Calculated properties

According to GGA-PBEsol, MgCd<sub>2</sub>Zn<sub>3</sub>Te<sub>6</sub> (space group Pmm2) has a formation enthalpy of -0.4 eV atom⁻¹.
At the WC level, LaScOTe<sub>2</sub> (space group P4/nmm) (remark: doubtful: it includes the strain energy of another functional's geometry) shows a formation enthalpy of -2.1 eV atom⁻¹.
According to HSE, Cu<sub>3</sub>VSe<sub>2</sub>Te<sub>2</sub> (space group I-4m2) has a formation enthalpy of -0.5 eV atom⁻¹.
According to PET-OMat-S (machine-learned potential), Nd<sub>2</sub>MnIr<sub>2</sub> (space group C2/m) (remark: doubtful) has a formation enthalpy of -0.5 eV atom⁻¹.
According to vdW-DF2, ordered Ta<sub>0.5</sub>Nb<sub>0.5</sub>W (space group Fm-3m) has a formation enthalpy of -0.1 eV atom⁻¹.
At the GGA-PBEsol level, HfTaSiGe (space group P2<sub>1</sub>/m) shows a formation enthalpy of -0.5 eV atom⁻¹.
According to MS-B86bl, Ba2Ag4InSn3 (space group P-4m2) has a formation enthalpy of -0.4 eV atom⁻¹.
According to r²SCAN, Ga2TeSe2 (space group P1) has a formation enthalpy of -0.6 eV atom⁻¹.
At the SevenNet-0 (machine-learned potential) level, Cu2UF6 (space group P321) shows a formation enthalpy of -2.3 eV atom⁻¹.
According to r²SCAN, Sn<sub>2</sub>VTe<sub>4</sub> (space group P-1) has a formation enthalpy of -0.3 eV atom⁻¹.
At the HSE level, B3N (space group Cmmm) (remark: doubtful: it includes the strain energy of another functional's geometry) shows a formation enthalpy of 0.6 eV atom⁻¹.
Experiment gives Hf5Ga3 (P63/mcm) a formation enthalpy of -363.2 kJ/mol (298 K, direct synthesis calorimetry). According to PET-OMat-S (machine-learned potential), Hf5Ga3 (space group P4/mmm) (remark: doubtful: it relaxed to a cell whose proportions differ from the given one's by over 8%) has a formation enthalpy of -0.3 eV atom⁻¹.
At the optPBE-vdW level, BaLa<sub>2</sub>O<sub>2</sub> (space group I4/mmm) shows a formation enthalpy of -2.4 eV atom⁻¹.
According to r²SCAN, CdYCu4 (space group F-43m) has a formation enthalpy of -0.3 eV atom⁻¹.
According to SCAN, Li<sub>2</sub>PbNb<sub>2</sub>O<sub>7</sub> (space group I4/mmm) has a formation enthalpy of -2.5 eV atom⁻¹.
According to r²SCAN, TaNb<sub>3</sub>Pt<sub>2</sub>Si<sub>4</sub> (space group Cm) has a formation enthalpy of -0.8 eV atom⁻¹.
At the LDA level, Hg<sub>2</sub>Be<sub>4</sub>Se<sub>3</sub>Te<sub>3</sub> (space group P3m1) (remark: doubtful: it includes the strain energy of another functional's geometry) shows a formation enthalpy of -0.3 eV atom⁻¹.
At the r²SCAN level, Hf<sub>2</sub>FeSi (space group I-4m2) (remark: doubtful: the cells may be in different spin or electronic states, so their differences needn't come from the stated change) shows a formation enthalpy of -0.4 eV atom⁻¹.
According to r²SCAN, HfTaNbN<sub>3</sub> (space group P3m1) has a formation enthalpy of -1.4 eV atom⁻¹.
At the r²SCAN+rVV10 level, CoRu2Au (space group P4/mmm) (remark: doubtful) shows a formation enthalpy of 0.4 eV atom⁻¹.
According to LDA, SnZrTi<sub>2</sub>O<sub>8</sub> (space group P422) (remark: doubtful: it includes the strain energy of another functional's geometry) has a formation enthalpy of -3.1 eV atom⁻¹.
At the LDA level, MnFe3 (space group P2/m) (remark: doubtful: it includes the strain energy of another functional's geometry) shows a formation enthalpy of 0.1 eV atom⁻¹.
According to r²SCAN, Sc<sub>2</sub>NbAs<sub>3</sub> (space group I4/mmm) has a formation enthalpy of -1.2 eV atom⁻¹.
According to r²SCAN, Ag8InSn2 (space group C2/m) has a formation enthalpy of 0.0 eV atom⁻¹.